Calculated properties

1. WSe₃ (P4/ncc): optB88-vdW calculated lowest direct band-gap energy E_dir 0.481 eV
2. magnesite (MgCO₃) (R3̄c): RPBE calculated lowest direct band-gap energy E_dir 5.695 eV
3. InAl4P5 (R3m), -2% uniaxial strain along [0001]: DFT-PBEsol calculated lowest direct band-gap energy E_dir 1.858 eV
4. La₂ScAlN₄ (R3m): DFT-PBE (remark: doubtful: the gap is so narrow that the bands may be crossed or inverted) calculated lowest direct band-gap energy E_dir 0.232 eV
5. Si7Ge (P-43m), +1.2% biaxial strain in the (001) plane: HSE06@PBE calculated lowest direct band-gap energy E_dir 0.865 eV
6. ScYN₂ (P3m1): mBJ calculated lowest direct band-gap energy E_dir 2.695 eV
7. Sc₄Ti₃O₁₂ (R3̄): DFT-HSE06 calculated lowest direct band-gap energy E_dir 4.204 eV
8. WSSe (R3m), at 3 GPa: PBE+D3(BJ) calculated lowest direct band-gap energy E_dir 1.872 eV [experiment: WSSe (alloy, P63/mmc): optical gap = 1.77 eV (1 layer, micro-photoluminescence peak)]
9. cubic perovskite YAlO₃: DFT-PBEsol calculated lowest direct band-gap energy E_dir 3.396 eV
10. In₃P₂As (Imm2): HSE06@PBE calculated lowest direct band-gap energy E_dir 0.939 eV
11. AsInS₂Te (Imm2): DFT-HSE06 (remark: doubtful: the step to a band edge, which was taken from another method's bands, may not hold here) calculated lowest direct band-gap energy E_dir 0.633 eV
12. W₂SeTe₃ (P3m1), under uniaxial strain of -4.5% in the [11̄00] direction, other dimensions fixed: DFT-PBE calculated lowest direct band-gap energy E_dir 1.059 eV